Mn1 Sn2 Zr6 in P-62m was studied in LDA, where its density of states within about 0.4 eV of the Fermi level equals 1.040 states/eV per atom. The (100) surface of Cd5S4Se in I-4 (18.6 Å film) was studied in HISS+SOC, where its theoretical band gap equals 2.02 eV. Within PET-OMat-S (machine-learned potential), Al2 Co3 Ge1 Ti2 W1 in Pm is found to have an energy of formation of -0.30 eV per atom. Within r²SCAN, the neutral magnesium self-interstitial in Ca5 Mg1 in P-62m (36-site supercell) is found to have a largest shift of a host atom of 0.974 Å. Within PET-OMAD-S+D3(BJ) (machine-learned potential), a 2D sheet of Br1 H2 Lu1 in R-3m (1-layer slab) is found to have an energy of formation of -1.00 eV per atom. Within vdW-DF2, the (11-20) surface of Cd2In2O5 in R3m (5.3 Å film) is found to have a theoretical band gap of 0.48 eV. Within BEEF-vdW, the (100) surface of In3N2P in Imm2 (3.7 Å film) is found to have an ionization potential of 5.54 eV. Gallium substituting for indium (next to 2 In, 6 La and 4 Rh) in In3 La2 Rh2 in C2/m (8.33% Ga doping) was studied in rMS-RPBEl, where its density of states within about 0.4 eV of the Fermi level equals 0.626 states/eV per atom. A neutral vacant sulfur site (site 4 of 4) in Hg1 S4 Se2 Zn5 in P1 (24-atom supercell, referenced to the pure elements) was studied in LAK (remark: doubtful: it includes the strain energy of another functional's geometry), where its defect formation energy equals 1.61 eV. Within HSE06, a neutral nickel-on-yttrium antisite in Cu1 Ni1 Y1 Zn1 in R3m (32-atom supercell, referenced to the pure elements) (remark: doubtful: it includes the strain energy of another functional's geometry) is found to have a defect formation energy of 3.01 eV. Zr substituting for Y (site 1 of 2) in Y3Sc2InN6 in C2/m (1 in 9) was studied in r²SCAN, where its substitution energy equals -0.39 eV. Lead substituting for indium (next to 8 In and 4 Y) in In6 Sc1 Y1 in P4/mmm (sublattice concentration 1/24) was studied in HSE06, where its substitution energy equals 0.24 eV. Germanium substituting for silicon in Ag2 Ba1 S1 Si1 Te3 in Cm (sublattice concentration 1/4) was studied in r²SCAN0, where its theoretical widest gap near the Fermi level equals 2.100 eV and its theoretical gap between filled and empty levels equals 2.100 eV. Within PBEsol, the (100) surface of NaAgIn2Te4 in I-42m (16.0 Å film) is found to have a theoretical smallest direct gap of 0.315 eV. A neutral Ga-on-In antisite (site 2 of 2) in In2Ga3N5 in Cm (30-atom cell) was studied in r²SCAN, where its theoretical widest gap near the Fermi level equals 0.664 eV and its theoretical gap between filled and empty levels equals 0.664 eV. Measurements on In2Ga3N5 (alloy, P63mc) find a band gap of 2.05 eV (film, optical transmission). Within PET-OMat-S (machine-learned potential), Au1 Pt1 W1(100) in P4/nmm (9.7 Å slab) is found to have a surface energy of 1.93 J/m². The (10-10) surface of LaVN2 in P3121 (16.0 Å film) was studied in r²SCAN, where its density of states within about 0.2 eV of the Fermi level equals 0.398 states/eV per atom, its spin polarisation near the Fermi level equals 35.17 % and its largest spin moment on one atom equals 1.342 μB. Ni2 Pd13(010) in P-1 (12.6 Å slab) was studied in MEAM (force field), where its surface energy equals 1.70 J/m². Tin substituting for zirconium (site 1 of 2) in Hf3 Se6 Te4 Zr2 in P3m1 (sublattice concentration 1/6) was studied in r²SCAN+D3(BJ), where its substitution energy equals 3.59 eV. Within PBEsol+DMFT, a neutral vacant germanium site (next to 3 Co, 2 Ge and 6 Pd) in Co1 Ge1 Pd1 in P-62m (27-site supercell) (remark: not the ground state) is found to have a largest lasting moment of a d shell in the paramagnet of 1.221 μB and a largest instantaneous moment of a d shell of 1.696 μB. Within HSE06+D3(BJ), In substituting for Hf (site 2 of 4) in Hf4SSeTe6 in Pm (25% In) is found to have a theoretical gap between filled and empty levels of 0.000 eV. Within r²SCAN, zinc substituting for aluminum in Al1 As1 In3 Sb3 in Amm2 (sublattice concentration 1/4) is found to have a lattice constant a of 4.487 Å, a lattice constant b of 8.921 Å, a lattice constant c of 12.73 Å, a mean distance from the doped site to its 4 nearest neighbours of 2.636 Å and a change in volume per atom of -0.399 %. Within r²SCAN, Al substituting for Ge (site 1 of 3) in Ti3Nb3Ge4 in C2 (1 in 12) is found to have a substitution energy of 0.73 eV. Within PBEsol, a neutral P vacancy in a sheet of AuPS2 (32-atom cell) (remark: doubtful) is found to have an ionization potential of 5.34 eV. Within r²SCAN, Al1 Mn1 Pt1 in P6_3/mmc is found to have a density of states within about 0.2 eV of the Fermi level of 0.323 states/eV per atom, a spin polarisation near the Fermi level of -4.53 % and a largest spin moment on one atom of 3.855 μB. A neutral La vacancy (next to 5 Ga and 2 Sn) in La4Ga3Sn in Pmm2 (32-atom cell) was studied in HSE12s, where its density of states within about 0.4 eV of the Fermi level equals 0.746 states/eV per atom. Br1 F2 Na1 Sn1(010) in P2_1/m (6.1 Å slab) was studied in MVS, where its theoretical smallest direct gap equals 4.206 eV. La2RuIr3 in P63/mmc was studied in HSE06, where its density of states within about 0.4 eV of the Fermi level equals 0.550 states/eV per atom. The neutral nitrogen interstitial in Ga12 Pd1 Y4 in Im-3m (34-atom supercell, referenced to the pure elements) was studied in HSE06 (remark: doubtful: it includes the strain energy of another functional's geometry), where its defect formation energy equals 0.95 eV. La1 Pd1 Sb2(100) in P4/nmm (9.0 Å slab) was studied in optB88-vdW, where its work function equals 3.89 eV. Within r²SCAN+rVV10, the neutral hydrogen interstitial in Cl2 I1 K1 in R-3m (28-atom supercell, referenced to the pure elements) (remark: doubtful: it includes the strain energy of another functional's geometry) is found to have a defect formation energy of 0.33 eV. Within HSE12s, Ru1 Ta4 in I4/m is found to have a theoretical band gap of 0.00 eV.